formula & space group & system & theory & remark & result & measured \\
\hline
YZr3 & P4/mmm & - & WC & - & near-Fermi-level density of states (DOS, window half-width ≈ 0.2 eV) 1.476 states/eV per atom; avg. Fermi velocity v_F 2.571 10⁵ m/s & - \\
Sc2B2O4SeS & Cm & cell parameters taken from Y2B2O4SeS & HSE06 hybrid DFT & - & calculated lowest direct band-gap energy E_dir 3.206 eV & - \\
yttrium nitride (Y2N) & R-3m & - & r2SCAN meta-GGA & - & density ρ 5.061 g/cm³; average nearest-neighbour interatomic distance 2.425 Å; lattice parameter a 3.510 Å; c-axis length 17.69 Å; mean Y-site bond distance (CN = 3) 2.425 Å & - \\
intermetallic InAgSn8 & C222 & - & r2SCAN meta-GGA & - & wavenumber of the lowest-lying optical phonon at the Brillouin zone centre (negative if imaginary) 11.25 cm⁻¹ & - \\
Zr3SnSe8 & R-3m & - & r2SCAN+D3(BJ) & - & average volume per atom 26.4 Å^3/atom & - \\
TiNi2In & Fm-3m & - & AM05 & without LO-TO splitting & highest optical phonon frequency at Γ 227 cm⁻¹ & - \\
Pd7In & I4/mmm & - & HSE06 hybrid DFT & - & near-Fermi-level density of states (DOS, window half-width ≈ 0.2 eV) 0.782 states/eV per atom & - \\
intermetallic Li5Cd4 & P-3m1 & - & HSE06 hybrid DFT & - & calculated bandgap 0.00 eV & - \\
ordered RbNa0.5Li0.5S & P-4m2 & - & GGA-PBEsol & - & hole eff. mass (directional harmonic avg.) 1.176 m_e; VRH shear modulus G 13.40 GPa; Hill Young's modulus E_H 34.33 GPa; elastic tensor component C11 45.98 GPa; elastic tensor component C12 14.08 GPa & - \\
TaMoW2 & Fm-3m & - & r2SCAN meta-GGA & - & ρ(300 K) 5.2 uOhm cm & - \\
Cd2BaP2 & I4/mmm & - & r2SCAN meta-GGA & - & calculated bandgap 0.44 eV & Cd2BaP2 (P-3m1): band gap = 1.46 eV (powder, photoluminescence) \\
lutetium scandium tantalum oxide (LuScTa2O8) & I-4m2 & - & GGA-PBEsol & - & hole eff. mass (directional harmonic avg.) 1.482 m_e; elastic tensor component C11 232.4 GPa; elastic tensor component C12 122.7 GPa; elastic tensor component C13 95.82 GPa; elastic tensor component C33 255.0 GPa & - \\
strontium calcium tin telluride (Sr2CaSnTe4) & P2/m & - & HISS & - & calculated bandgap 2.48 eV & - \\
ordered In0.5Ga0.5As0.5Sb0.5 & P4mm & +0.75% biaxial strain parallel to (001) & HSE06 hybrid DFT & - & near-Fermi-level density of states (DOS, window half-width ≈ 0.2 eV) 0.322 states/eV per atom; avg. Fermi velocity v_F 8.984 10⁵ m/s; E(ε) − E(0) 1.037 meV/atom; mean biaxial stress (tension positive) 0.663 GPa & - \\
Ga2AlNP2 & Imm2 & - & HSE06 hybrid DFT & - & calculated lowest direct band-gap energy E_dir 1.196 eV & - \\
Hf2Nb2CN3 & Cmmm & - & MACE-MPA-0 (machine-learned potential) & - & E_form -1.25 eV/atom & - \\